DFT results

We ran HSE06+D3 on a nanosheet of trigonal Sn2TeS6 (P-31m) (2 layers thick) and found that its cleaving energy is 0.22 J/m2. When the neutral fluorine self-interstitial in cubic Rb2LiCdF6 (Fm-3m) (40-atom supercell, referenced to the pure elements) is calculated with SevenNet-l3i5 (machine-learned potential) (remark: doubtful), the defect formation enthalpy ΔHf is 0.22 eV. When a neutral vacancy on the sulfur sublattice (site 2 of 3) in orthorhombic MoVS3Se (Pmm2) (24-atom supercell, referenced to the pure elements) is calculated with mBEEF (remark: doubtful: it includes the strain energy of another functional's geometry), the defect formation enthalpy ΔHf is 1.87 eV. We ran PBEsol+DMFT on tetragonal BaRh2Ge2 (I4/mmm) and found that its largest long-lived d-shell local moment in the paramagnetic state is 0.026 μ_B, its max. instantaneous d moment is 1.169 μ_B and its ratio of the quasiparticle effective mass to the band mass is 1.045. When a neutral Se vacancy in BeCdSe2 (P-4m2) (32-atom cell, from the pure elements) is calculated with DFT-HSE06 (remark: doubtful: it includes the strain energy of another functional's geometry), the defect formation enthalpy ΔHf is 2.68 eV. When scandium on the zinc site (site 2 of 2) in monoclinic Zn3Ta2O8 (C2/c) (1 out of 6) is calculated with MACE-MPA-0+D3(BJ) (machine-learned potential), the substitution energy is -4.07 eV. When tetragonal LaVO4 (I41/amd) is calculated with TPSS, the calculated largest spacing between adjacent energy levels near the Fermi level is 3.304 eV and the calculated E_gap (HOMO-LUMO) is 3.304 eV. Measurements on LaVO4 (monoclinic monazite, P21/c) find a band gap of 3.5 eV (powder). When a neutral Li interstitial in Sc2Br2Cl (C2/m) (30-atom cell) is calculated with rVV10 (remark: doubtful: the moment doesn't fit the electron count, so bands are partly filled on this k-mesh), the M_tot per cell is 0.610 μ_B and the largest local magnetic moment (spin contribution) is 0.055 μ_B. When trigonal TiSi4TaC6 (P3m1) is calculated with r2SCAN+SOC, the DOS near EF (about ±0.4 eV) is 0.165 states/eV per atom. When monoclinic Cu3AgAu4O8 (Pm) is calculated with DFT (LDA), the DOS near EF (about ±0.4 eV) is 0.434 states/eV per atom. We ran DFT-r2SCAN on a sheet of SnSe5 (C2/m) (4 layers) and found that its calculated band gap is 0.65 eV. When orthorhombic ordered Sn0.6Ge0.4 (Imma) is calculated with SOGGA, the DOS near EF (about ±0.4 eV) is 0.138 states/eV per atom.